{"compound": "TiNbZn", "space_group": "Fmm2", "method": "r2SCAN", "highest spin moment in any atom-centred sphere [μB]": 0.61}
{"compound": "orthorhombic CaGd2O4", "space_group": "Cmcm", "method": "r2SCAN", "highest spin moment in any atom-centred sphere [μB]": 6.83, "energy of the lowest competing magnetic order relative to the lowest altermagnetic order [meV per magnetic atom]": -2.9}
{"compound": "Ce2Cu2Cd", "space_group": "C2/m", "method": "r2SCAN", "highest spin moment in any atom-centred sphere [μB]": 1.01}
{"compound": "orthorhombic CaO4V2", "space_group": "C2221", "method": "r2SCAN+U", "highest spin moment in any atom-centred sphere [μB]": 1.47, "energy of the lowest competing magnetic order relative to the lowest altermagnetic order [meV per magnetic atom]": -26, "experiment": "CaO4V2 (antiferromagnetic low-temperature phase, P21/c): ordered moment = 1.06 μB (for V, neutron powder diffraction)"}
{"compound": "tetragonal Ca2FeO6Sb", "space_group": "I4/m", "method": "r2SCAN+U", "highest spin moment in any atom-centred sphere [μB]": 4.00}
{"compound": "monoclinic CdO6PuSr2", "space_group": "P21/c", "method": "r2SCAN+U", "highest spin moment in any atom-centred sphere [μB]": 2.13, "energy of the lowest competing magnetic order relative to the lowest altermagnetic order [meV per magnetic atom]": -1.0}
{"compound": "orthorhombic CrIrNi", "space_group": "Imm2", "method": "r2SCAN", "highest spin moment in any atom-centred sphere [μB]": 2.22}
{"compound": "tetragonal Au2NpSi2", "space_group": "I4/mmm", "method": "r2SCAN", "highest spin moment in any atom-centred sphere [μB]": 3.84}
{"compound": "tetragonal AlB2Co2", "space_group": "P4/mbm", "method": "r2SCAN", "highest spin moment in any atom-centred sphere [μB]": 0.63, "energy of the lowest competing magnetic order relative to the lowest altermagnetic order [meV per magnetic atom]": -0.4}
{"compound": "LaCrRuP2", "space_group": "I-4m2", "method": "r2SCAN", "highest spin moment in any atom-centred sphere [μB]": 2.54}
{"compound": "orthorhombic HfInTi4", "space_group": "Cmmm", "method": "r2SCAN", "highest spin moment in any atom-centred sphere [μB]": 0.63}
{"compound": "monoclinic FeIr2Ni", "space_group": "C2/m", "method": "r2SCAN", "highest spin moment in any atom-centred sphere [μB]": 3.14}
{"compound": "monoclinic AgB2HfO6", "space_group": "C2/c", "method": "r2SCAN", "highest spin moment in any atom-centred sphere [μB]": 0.39}
{"compound": "KFeB4O6F3", "space_group": "P21/c", "method": "r2SCAN+U", "highest spin moment in any atom-centred sphere [μB]": 3.50, "energy of the lowest competing magnetic order relative to the lowest altermagnetic order [meV per magnetic atom]": -0.3}
{"compound": "tetragonal CrIr2Ta", "space_group": "I4/mmm", "method": "r2SCAN", "highest spin moment in any atom-centred sphere [μB]": 2.93}
{"compound": "Li-aegirine (FeLiO6Si2)", "space_group": "C2/c", "method": "r2SCAN+U", "highest spin moment in any atom-centred sphere [μB]": 3.99}
{"compound": "monoclinic Eu3NaO16S4", "space_group": "Pm", "method": "r2SCAN", "highest spin moment in any atom-centred sphere [μB]": 6.51}
{"compound": "tetragonal CoPt9Ti2", "space_group": "P4/mmm", "method": "r2SCAN", "highest spin moment in any atom-centred sphere [μB]": 2.40}
{"compound": "cubic BaO3Pu", "method": "r2SCAN+U", "highest spin moment in any atom-centred sphere [μB]": 3.55}
{"compound": "triclinic CaCo3O12V4", "space_group": "P1", "method": "r2SCAN+U", "highest spin moment in any atom-centred sphere [μB]": 2.55}
{"compound": "tetragonal AlSc", "space_group": "P4/mmm", "method": "r2SCAN", "highest spin moment in any atom-centred sphere [μB]": 0.25}
{"compound": "monoclinic Cr4La3O12Sr", "space_group": "Cm", "method": "r2SCAN+U", "highest spin moment in any atom-centred sphere [μB]": 2.21}
{"compound": "HfCrSb4", "space_group": "Cm", "method": "r2SCAN", "highest spin moment in any atom-centred sphere [μB]": 3.37}
{"compound": "Ba3Hf2VO9", "space_group": "C2/m", "method": "r2SCAN+U", "highest spin moment in any atom-centred sphere [μB]": 0.79}